Computed values

Crystal  Symmetry  System  Method  Remark  Result  expt.
MgCd2Te3  P3m1  neutral Li interstitial, 36-atom cell, from the pure elements  r2SCAN+SOC  doubtful: it includes the strain energy of another functional's geometry  formation energy 0.45 eV  -
hexagonal KV3Sb5  No. 191  -  PBEsol+DMFT  -  largest lasting moment of a d shell in the paramagnet 0.340 μB; largest instantaneous moment of a d shell 1.909 μB  -
(010)-oriented orthorhombic ZnSnO3 surface  No. 30  film thickness 15.6 Å  HISS  -  ionization energy 7.36 eV  -
monoclinic Si6Ge5S  No. 6  intermediate pair configuration  DFT (PBEsol)  -  interaction energy of the pair (negative for attraction) -0.137 eV  -
BaPbZr2O6  Cm  H substituting for O (site 4 of 4), 1 in 18  DFT (PBEsol)  -  substitution energy 4.96 eV  -
(100)-oriented tetragonal IrPt surface  No. 129  film thickness 5.5 Å  vdW-DF3-opt2  -  calculated band gap 0.00 eV  -
orthorhombic GeSe  No. 44  -  optB88-vdW  -  calculated smallest direct gap 1.052 eV  GeSe (Pnma): smallest direct gap 1.15 eV (single crystal, room-temperature absorption)
RuIrCuAl  P4mm  -  vdW-DF-cx  -  density of states within about 0.4 eV of the Fermi level 0.767 states/eV per atom  -